Calculations on Na2In2GeS6 in Cc (+0.8% uniaxial strain along [001]) with PBEsol yield an atomic volume of 25 Å³/atom. Measurements on unstrained Na2In2GeS6 (Cc) find a volume of 25.07 Å³/atom (293 K, diffraction).
With PET-MAD-S 1.6+D3(BJ) (machine-learned potential), we obtain for InGaAlSb3 in P3m1 an atomic volume of 31 Å³/atom.
Calculations on Na2Sb2O3S3 in R3, no. 146 with r²SCAN yield an atomic volume of 19 Å³/atom.
With PET-OMat-S (machine-learned potential), we obtain for RuRhCo2 in C2/m, no. 12 an atomic volume of 13 Å³/atom.
Calculations on Al3Ag in Pm-3m, no. 221 with PBEsol yield an atomic volume of 16 Å³/atom.
Calculations on HfSi2C3 in P3m1, no. 156 with LDA yield an atomic volume of 12 Å³/atom.
With PET-OMAD-S (machine-learned potential), we obtain for rocksalt MgO (under biaxial strain of -1.2% in the (111) plane) an atomic volume of 9 Å³/atom. When unstrained MgO (Fm-3m) is measured, the volume is 9.28 Å³/atom (77 K, diffraction).
With r²SCAN, we obtain for TiWO5 in Amm2, no. 38 (under biaxial strain of -1.2% in the (010) plane) an atomic volume of 13 Å³/atom.
With PBEsol, we obtain for HfN in P63mc, no. 186 an atomic volume of 15 Å³/atom. Experimentally, HfN (Fm-3m) has a volume of 11.53 Å³/atom (diffraction).
Calculations on LiZnB2 in P-6m2, no. 187 (under 6 GPa) with PBE yield an atomic volume of 10 Å³/atom.
With PET-MAD-S 1.6 (machine-learned potential), we obtain for TaVSe5 in Cmcm, no. 63 (under 6 GPa) an atomic volume of 26 Å³/atom.
Calculations on GaAlAs2 in P3m1 with PET-OMat-S (machine-learned potential) yield an atomic volume of 24 Å³/atom.
With PBEsol, we obtain for Ir4Cd in R-3m, no. 166 (under biaxial strain of -0.75% in the (0001) plane) an atomic volume of 15 Å³/atom.
Calculations on MgCdZnO3 in Imm2, no. 44 (uniaxial [100] strain of +3%) with PBE yield an atomic volume of 14 Å³/atom.
With rev-vdW-DF2, we obtain for ZnSnO3 in R3c, no. 161 (under biaxial strain of -1.2% in the (0001) plane) an atomic volume of 12 Å³/atom.
With optB88-vdW, we obtain for B2 TiPd an atomic volume of 16 Å³/atom. As measured, it has a volume of 16.08 Å³/atom (diffraction).
Calculations on Cu2AuBi in F-43m with SCAN yield an atomic volume of 18 Å³/atom.
Calculations on Sc2InY2N5 in Immm (at 6 GPa) with MACE-MPA-0 (machine-learned potential) yield an atomic volume of 13 Å³/atom.
With rev-vdW-DF2, we obtain for ZnSnS2 in P-6m2 (at 1.5 GPa) an atomic volume of 26 Å³/atom.
Calculations on ordered Sn0.25Ge1.75C in Cm, no. 8 with PBE yield an atomic volume of 16 Å³/atom.
With rVV10, we obtain for AuGaO2 in P4/mmm, no. 123 an atomic volume of 14 Å³/atom.
Calculations on Ba2CuS3 in P-6, no. 174 with r²SCAN yield an atomic volume of 35 Å³/atom.
With PBEsol, we obtain for In2AlAs3 in P3m1, no. 156 (uniaxial [1-100] strain of -2%) an atomic volume of 26 Å³/atom.
With r²SCAN, we obtain for hexagonal Ni2In in P63/mmc (at 4.5 GPa) an atomic volume of 13 Å³/atom. In experiments on Ni2In (P63/mmc) at ambient pressure, the volume is 13.56 Å³/atom (diffraction).
Calculations on In2AlP3 in P3m1 with PBEsol yield an atomic volume of 24 Å³/atom.
Calculations on Ge3Si3N8 in P-6 (-1.6% biaxial strain in the (0001) plane) with PET-OMat-S (machine-learned potential) yield an atomic volume of 11 Å³/atom.
Calculations on Cd2VAsO7 in C2/m, no. 12 with PET-OMat-S (machine-learned potential) yield an atomic volume of 15 Å³/atom.
With rev-vdW-DF2, we obtain for Ga2BiBr in P-6m2 an atomic volume of 31 Å³/atom.
Calculations on TiNbSi2 in Immm, no. 71 (uniaxial [010] strain of -2.4%) with PET-MAD-S 1.6 (machine-learned potential) yield an atomic volume of 15 Å³/atom.
With MACE-MPA-0 (machine-learned potential), we obtain for CoPd2NiGe4 in Pm, no. 6 (under 9 GPa) an atomic volume of 14 Å³/atom.
Calculations on Nb2Se3 in P21/m, no. 11 (under biaxial strain of -1% in the (001) plane) with r²SCAN yield an atomic volume of 20 Å³/atom. In experiments on unstrained Nb2Se3 (P21/m), the volume is 20.02 Å³/atom (diffraction).
Calculations on Ge2Sb2Te5 in Cm, no. 8 (under biaxial strain of +2% in the (001) plane) with SevenNet-l3i5 (machine-learned potential) yield an atomic volume of 33 Å³/atom.